DFT results

crystal  symmetry  case  measured  method  remark  result
trigonal LiScS2  P3m1, trigonal  -  -  PBE+D3(BJ)  -  average volume per atom 20.3 Å^3/atom
tetragonal MgSn2ZnO4  P4mm, tetragonal  -  -  PBE+D3(BJ)  -  a 3.879 angstrom; c-axis lattice parameter 7.766 angstrom; calculated density 5.557 g/cm3; mean nearest-neighbour distance 2.071 angstrom
monoclinic SnSi2  C2/m, monoclinic  under uniaxial strain of +2% in the [001] direction  -  MACE-MPA-0 (machine-learned potential)  -  average volume per atom 24.8 Å^3/atom
orthorhombic AlGa2N3  Fmm2, orthorhombic  -  AlGa2N3 (alloy, P63mc): band gap 4.09 eV (film, photoluminescence peak)  rVV10  doubtful: it relaxed to a cell whose proportions differ from the given one's by over 8%  calculated lowest direct bandgap 1.850 eV
tetragonal ordered Hf0.5Ti0.5O2  P-4m2, tetragonal  -  -  DFT-PBEsol  -  average volume per atom 10.3 Å^3/atom
orthorhombic WSnSe4  Pmn21, orthorhombic  at 1 GPa  -  rev-vdW-DF2  -  d_max from Sn to its first coordination shell 2.874 angstrom; volumetric strain -2.866 %
cubic ZrSn3C4  P-43m, cubic  -  -  HSE06@PBE  -  calculated E_gap 2.70 eV
orthorhombic VFe  Cmmm, orthorhombic  in the MoFe lattice  -  DFT-PBEsol  -  mean nearest-neighbour distance 2.575 angstrom; mean V-site bond distance (CN = 14) 2.752 angstrom
trigonal W3MoS2Se6  P3m1, trigonal  -  -  PBE+D3(BJ)  -  hole effective mass (harmonic mean over directions) 1.102 m_e
cubic LiAuGa2  Fm-3m, cubic  -  -  DFT-PBEsol  -  E_f -0.35 eV atom⁻¹
Sn2SeS  P4/mmm  -  -  PET-OMat-S (machine-learned potential)  -  E_f -0.42 eV atom⁻¹
cubic PbGe  F-43m, cubic  -  -  DFT-PBE  without LO-TO splitting  top zone-centre optical mode 168 cm-1
monoclinic ScInAl4N6  Cm, monoclinic  -0.75% (010) biaxial strain  -  revPBE  -  calculated lowest direct bandgap 3.151 eV
tetragonal PTO  P4mm, tetragonal  +1.6% (001) biaxial strain  -  GW (G0W0@PBE)  -  calculated E_gap 3.15 eV
tetragonal LuFeBC  P4mm, tetragonal  -  -  DFT-r2SCAN  -  magnetic moment per atom 0.46 μ_B/atom
monoclinic Zr5SnN6  C2/m, monoclinic  -  -  DFT (LDA)  doubtful: it includes the strain energy of another functional's geometry  E_f -1.86 eV atom⁻¹
α-iron(II) sulfate  -  uniaxial [100] strain of +2.4%, laterally clamped  unstrained FeSO4 (CrVO4 type, Cmcm): ordered moment 4.1 μB (for Fe)  LDA+U  -  largest on-site spin moment 3.798 μ_B
tetragonal LaBiAl2O6  I-42m, tetragonal  -  -  PBE+D3  -  calculated E_gap 2.56 eV
MgZnSe2  R-3m  -  -  PET-MAD-S 1.6 (machine-learned potential)  without LO-TO splitting  top zone-centre optical mode 276 cm-1
orthorhombic AlB7P8  Pmm2, orthorhombic  -  -  r2SCAN+D3(BJ)  -  calculated lowest direct bandgap 0.808 eV
rhombohedral Hf2Zr2CN3  R3m, rhombohedral  under uniaxial strain of +3% in the [0001] direction  -  DFT (LDA)  -  D(E) averaged from about 0.2 eV below to about 0.2 eV above E_F 0.275 states/eV per atom
MgZrO3  P4mm  -  -  GW (G0W0@LDA)  -  calculated E_gap 3.97 eV
trigonal Sn2TaSe3Te3  P3m1, trigonal  -  -  r2SCAN+rVV10  doubtful: it includes the strain energy of another functional's geometry  E_f -0.33 eV atom⁻¹
monoclinic ordered PtTe0.5Se1.5  P2/m, monoclinic  +2% biaxial strain in (001), no Poisson relaxation  -  PBE+D3(BJ)  -  calculated E_gap 0.00 eV
orthorhombic Zn7SSe6  Imm2, orthorhombic  under uniaxial strain of +1.2% in the [100] direction  -  PBEsol+D3  -  calculated E_gap 1.53 eV
trigonal CdHgZn2S4  P3m1, trigonal  at 2 GPa  -  r2SCAN+D3(BJ)  -  hole effective mass (harmonic mean over directions) 0.407 m_e
InS  Pnma  -  a = 10.642, b = 3.94, c = 4.442 Å (diffraction, on the paper's own axes); InS (Pnnm): density 5.18 g/cm³  DFT-r2SCAN  -  calculated density 5.208 g/cm3; mean nearest-neighbour distance 2.574 angstrom; a 9.255 angstrom; b 3.807 angstrom; c-axis lattice parameter 5.317 angstrom; shortest interatomic distance involving In 2.574 angstrom
Sn6MgZnO8  -  2D slab, biaxially strained in plane by +2%  -  DFT-PBEsol  doubtful  VBM depth below vacuum 4.82 eV
monoclinic HfPtS4  P2/m, monoclinic  +1.6% biaxial strain in (001), no Poisson relaxation  -  PBE+D3(BJ)  doubtful: the k-points may have missed a band edge, or a crossing of bands  average electron effective mass 0.46 m_e
hexagonal ScRuP  P-62m, hexagonal  +1% (0001) biaxial strain  -  DFT-PBE  -  average volume per atom 15.2 Å^3/atom
cubic perovskite LAO  -  +1.6% (001) biaxial strain  unstrained LaAlO3 (R-3c): band gap 5.6 eV (single crystal, optical measurement)  DFT-PBEsol  -  calculated E_gap 3.18 eV
tetragonal HfZrSi2O8  I-4m2, tetragonal  at 12 GPa  -  DFT-PBEsol  -  average volume per atom 10.3 Å^3/atom